Q: What does HSE06+D3 give for P₂S₆Sn in R3?
A: The volume is 21 Å3/atom.

Task: estimate the r2SCAN+rVV10 result for CuDyGe in P6₃mc.
Answer: volume 18 Å3/atom

Task: estimate the vdW-DF3-opt2 result for Al₃O₁₂Sc₂Y₃ garnet.
Answer: volume 12 Å3/atom
In the lab, Al3O12Sc2Y3 (Ia-3d) shows a volume of 11.55 Å³/atom (diffraction).

Task: estimate the PBEsol result for CsDyTe₃Zn in Cmcm.
Answer: volume 35 Å3/atom
When it is measured, the volume is 35.46 Å³/atom (153 K, diffraction).

Q: What does RPBE give for Na₂O in Fm-3m?
A: The volume is 15 Å3/atom.
In experiments on it, the volume is 14.25 Å³/atom (diffraction).

Task: estimate the PBE result for Bi4GeTe7 in P-3m1.
Answer: volume 35 Å3/atom

Q: What does LAK give for AsI₃ in R-3?
A: The volume is 44 Å3/atom.
Experiment gives it a volume of 40.19 Å³/atom (diffraction).

Task: estimate the vdW-DF2 result for Na₂O₃Si in Cmc2₁.
Answer: volume 13 Å3/atom
When it is measured, the volume is 12.58 Å³/atom (diffraction).

Q: What does RPBE give for vacancy-ordered double perovskite Br₆Cs₂Sn in Fm-3m?
A: The volume is 46 Å3/atom.

Q: What does PBEsol, at 300 K with vibrations, on the crystal relaxed again in that give for Al₂O₁₂W₃ in Pbcn?
A: The volume is 16 Å3/atom.

Task: estimate the PBE+D3 result for GeS₃Sn in P2₁/c.
Answer: volume 24 Å3/atom
In experiments on it, the volume is 24.47 Å³/atom (diffraction).

Q: What does PBE give for As₂Zn in P2₁/c?
A: The volume is 24 Å3/atom.
When it is measured, the volume is 23.29 Å³/atom (diffraction).

Task: estimate the PBE+D3 result for Te₃Tl₂ in Cc (remark: D3 may have made this false).
Answer: volume 36 Å3/atom
Measurements on Te3Tl2 (Cc) find a volume of 32.91 Å³/atom (diffraction).

Q: What does revTPSS give for KCu4AsS4 in P21?
A: The volume is 19 Å3/atom.
In the lab, it shows a volume of 19.65 Å³/atom (293 K, diffraction).

Task: estimate the PBEsol result for C14 Mn₂Nb.
Answer: volume 13 Å3/atom

Task: estimate the r2SCAN0 result for α-WB in I41/amd.
Answer: volume 10 Å3/atom
Measurements on it find a volume of 10.27 Å³/atom (diffraction).